crystal & symmetry & system & method & remark & net magnetic moment [μB/atom] & experiment \\
\hline
TiV2NbO8 & No. 71 & - & DFT (PBE) & - & 0.25 & - \\
Mn2O3 & R-3c & spins ferromagnetic & HSE03 & doubtful: a missing or small moment may come from starting with too little spin, or none & 0.80 & - \\
CuZnO2 & No. 166 & - & DFT (PBE) & - & 0.25 & - \\
AgFeO2 & No. 166 & - & LAK & - & 0.58 & - \\
Na2NiO2 & No. 164 & - & DFT (PBE) & - & 0.25 & - \\
Hf3V2S10 & No. 164 & - & DFT-LDA & - & 0.14 & - \\
tetrataenite (NiFe) & - & ε_biax = +3% in the (100) plane & DFT (PBEsol) & - & 1.60 & unstrained Fe0.5Ni0.5 (alloy, Fm-3m): saturation moment per atom 1.56 μB (single crystal, 300 K, disordered, volume magnetization) \\
CsCl-type FeAl & - & (001)-plane biaxial strain: +2.4%, cell clamped out of plane & DFT-LDA & - & 0.36 & - \\
Zn2Ni3O5 & No. 166 & ferromagnetic & LAK & - & 0.60 & - \\
MnOsPtGa & No. 160 & +1.5% uniaxial strain parallel to [0001] & DFT (PBE) & - & 0.00 & - \\
Cr5Te8 & P-3m1 & - & DFT (PBEsol) & - & 1.10 & CrTe1.6 (alloy, C2/m): saturation moment per atom 0.9231 μB (saturation magnetization) \\
RbMnTe2 & I-4m2 & - & DFT (PBEsol) & - & 1.00 & - \\